Computed values

| Crystal | Space group | System | Theory | Remark | Electron affinity [eV] | expt. |
|---|---|---|---|---|---|---|
| alpha-Bi | - | (112̄0) facet, 6.9 Å thin film | DFT-PBE | - | 4.27 | - |
| ScZnInO4 | R3m | (11-20) surface, 5.1 Å film | DFT-PBEsol | - | 3.66 | - |
| Hg4ZnSe5 | R3m | (11-20) surface, 6.4 Å film | DFT-PBE | - | 4.45 | - |
| α-PbF2 | Pnma | (001) surface, 15.7 Å film | DFT-r2SCAN | - | 1.94 | - |
| alpha-quartz O₂Si | P3₂21 | (0001) facet, 16.3 Å thin film | DFT-r2SCAN | - | 4.15 | O2Si (amorphous): electron affinity = 0.9 eV (298 K) |
| Ge₂Se₃Sn | P3m1 | (112̄0) facet, 8.0 Å thin film | DFT-PBE | - | 4.01 | - |
| ordered Mg₀.₅Zn₀.₅Se | - | (112̄0)-oriented film, thickness ≈ 10 Å, O substituted for the outermost Se | revPBE+D3(BJ) | - | 3.35 | - |
| BO₄Sb | I4₁/amd | (110) facet, 6.7 Å thin film | DFT-PBEsol | - | 6.59 | - |
| AlB₃N₄ | P3m1 | (112̄0) facet, 4.1 Å thin film | revPBE+D3(BJ) | - | 3.38 | - |
| GaN | - | (110) film, about 10 Å thick | HSE06@PBE | - | 3.85 | - |
| ordered PbS₀.₅Se₀.₅ | P4/nmm | (100) facet, 4.3 Å thin film | HSE06@PBE | - | 3.01 | - |
| hexagonal GeO₂ | - | (0001) facet, 9.5 Å thin film | HSE06@PBE | - | 4.18 | - |
| BiISe | Pnma | (010) facet, 8.5 Å thin film | DFT-PBEsol | - | 4.16 | BiISe (Pnma): electron affinity = 4.1 eV (film, UPS ionisation energy minus the measured optical gap) |
| MgSiO3 | C2/m | (100) surface, 6.2 Å film | DFT (LDA) | - | 3.33 | - |
| AlAs₃In₂ | P3m1 | (112̄0) facet, 6.4 Å thin film | HSEsol | - | 4.51 | - |
| brucite H₂MgO₂ | - | 2D form, number of layers: 3 | PBE+D3(BJ) | - | 1.04 | - |
| AlInS₃ | P6₃/mmc | (101̄0) facet, 13.5 Å thin film | DFT (LDA) | - | 4.96 | - |
| AsGa | - | (110) facet, 22.4 Å thin film | rSCAN | - | 4.31 | electron affinity = 4.07 eV (single crystal, (110) face, photoelectric threshold minus gap) |
| 2H-SSeW | - | 2D form, number of layers: 3 | DFT (LDA) | doubtful | 3.59 | - |
| GaAlN2 | P3m1 | (11-20) surface, 4.7 Å film | PBE+D3(BJ) | - | 3.79 | - |
| BiSbSeTe₂ | R3m | 2D form, number of layers: 3 | PBE+D3(BJ) | doubtful | 4.64 | - |
| HILi₂O | Pnma | (001) facet, 9.7 Å thin film | PBE+D4 | - | 1.88 | - |
| Na2CdSnSe4 | C2/m | (010) surface, 9.9 Å film | DFT-PBEsol | - | 4.38 | - |
| As₄Br₃P₃ | - | 2D form | DFT (LDA) | doubtful | 4.75 | - |